formula & space group & case & theory & remark & result & measured \\
\hline
silver aluminium selenide & #115 & (001) plane strained biaxially by +1.2% & DFT-HSE06 & - & calculated VBM–CBM gap 1.78 eV & unstrained AgAlSe2 (I-42d): band gap 2.55 eV \\
Pt2 Y3 Zn1 & #123 & - & HISS & - & calculated VBM–CBM gap 0.00 eV & - \\
La2 Ni1 Pt1 Zn4 & #38 & - & DFT-r2SCAN & - & formation energy per atom -0.58 eV per atom & - \\
Ba2IrNi & R3m & - & HSE06+D3(BJ) & - & formation energy per atom -0.06 eV per atom & - \\
B6 Hf1 Sc2 & #191 & - & optB86b-vdW & - & volume per atom 9.9 Å3/atom & - \\
Au2 Cs3 P2 Rb1 & #6 & +3% biaxial strain in (001), no Poisson relaxation & DFT-r2SCAN & doubtful & relative permittivity ε$_{r}$ (electronic contribution, averaged over directions) 6.052; long-wavelength index of refraction (isotropic average) 2.460 & - \\
C6 Nb1 Zr5 & #164 & cell parameters taken from NbTi$_{5}$C$_{6}$ & DFT-r2SCAN & - & DOS within ~0.4 eV of E$_{F}$ 0.190 states/eV per atom & - \\
zirconium mononitride & #189 & +2.4% biaxial strain in (0001), no Poisson relaxation & DFT-HSE06 & - & min. optical phonon freq. at Γ (imag. as negative) 107.8 cm^-1 & - \\
Hf1 Mn1 Ni1 Ti1 & #99 & - & OFR2 & - & DOS within ~0.2 eV of E$_{F}$ 0.690 states/eV per atom; average electron speed at the Fermi level 3.377 10⁵ m/s & - \\
Cu1 Na1 S1 & #129 & - & DFT-r2SCAN & - & calculated E$_{g}$^dir 0.915 eV & - \\
NaCaLuH6 & P-6 & at 10 GPa & PBEsol+D3(BJ) & without LO-TO splitting & highest phonon wavenumber at q = 0 (without LO–TO splitting) 1425 cm^-1 & - \\
Ti3Zn2CuGa6 & C2/m & - & SOGGA11 & - & formation energy per atom -0.36 eV per atom & - \\